F6InNa2Tl [R3] by r2SCAN => enthalpy of formation -2.7 eV/atom
HfNb2VC4 [P4/mmm] by PET-MAD-S 1.6 (machine-learned potential) => wavenumber of the lowest-lying optical phonon at the Brillouin zone centre (negative if imaginary) 141.2 1/cm
Br4ORbV [C2] by HSE06 (remark: doubtful) => CBM effective mass 3.26 m0
Ge2SbScSe5 [R3m] by r2SCAN+rVV10 (remark: without LO-TO splitting) => maximum zone-center phonon frequency (no LO-TO splitting) 278 1/cm
Fe5Ga [Cmmm], (001) in-plane biaxial strain of -1.6% by WC => density of electronic states g(E) within roughly 0.2 eV on either side of the Fermi level 0.840 states/eV per atom, spin polarisation in the vicinity of the Fermi level -14.21 %, maximum local spin moment 2.306 μ_B
Cd2SnPbGe2P2As2 [P1], +1.6% biaxial strain in the (100) plane, other dimensions held by MACE-MPA-0 (machine-learned potential) => wavenumber of the lowest-lying optical phonon at the Brillouin zone centre (negative if imaginary) 30.21 1/cm
GeSi3Ti4Y4 [I4mm] by PBEsol => wavenumber of the lowest-lying optical phonon at the Brillouin zone centre (negative if imaginary) 111.0 1/cm
Sc2GaN3 [P-3m1], +1% biaxial strain in the (0001) plane by LAK => calculated lowest direct bandgap 2.634 eV
PSi [R3m], under an applied pressure of 4 GPa by PET-MAD-S 1.6+D3(BJ) (machine-learned potential) => V/N 18 Å³/atom [expt.: PSi (Cmc21) at ambient pressure: volume 20.64 Å³/atom (293 K, diffraction)]
Al5InP6 [R3], lattice fixed to that of InGa5P6 by SCAN => calculated band gap E_g 2.2 eV
CrRbS2 [R3m] by PBEsol => Debye temperature (elastic) 354.7 K
LiPd7 [Fm-3m] by HSE06 => wavenumber of the lowest-lying optical phonon at the Brillouin zone centre (negative if imaginary) 94.57 1/cm
Al3RhRu2 [Cmmm] by BLYP => enthalpy of formation -0.8 eV/atom
AlAs3BGa [Imm2] by r2SCAN (remark: without LO-TO splitting) => maximum zone-center phonon frequency (no LO-TO splitting) 590 1/cm
RuRh4Ga5 [P4/mmm], on the lattice of RuRh4Al5 by HSEsol => calculated band gap E_g 0.0 eV
Cu3Pt2Rh [P4/mmm] by MACE-MPA-0 (machine-learned potential) => elastic stiffness constant C44 94.26 GPa, Poisson's ratio (Voigt–Reuss–Hill average) 0.339, isotropic aggregate V_P 4.258 km s⁻¹, transverse wave speed c_T in a polycrystalline solid 2.104 km s⁻¹, Debye temperature (elastic) 294.0 K
Li4TiSnN4 [C2/m] by PBEsol+U => V/N 9 Å³/atom
BaCaS2 [R-3m], +1.6% biaxial strain in the (0001) plane, other dimensions held by HSE06 => wavenumber of the lowest-lying optical phonon at the Brillouin zone centre (negative if imaginary) 99.75 1/cm
CdP2 [Pna21] by r2SCAN+D3(BJ)-ATM => enthalpy of formation -0.2 eV/atom
C7Si4Zr3 [R3m] by HSE06 => CBM effective mass 0.56 m0
AlAs3Ga4Sb2 [R3m] by HSE06 => calculated band gap E_g 0.4 eV
GeNi2O6 [C2/m] by r2SCAN+rVV10 => V/N 10 Å³/atom
AlGa3PSb3 [R3m] by PBEsol => V/N 27 Å³/atom
Al2PSb [Pmc2_1] by r2SCAN => V/N 25 Å³/atom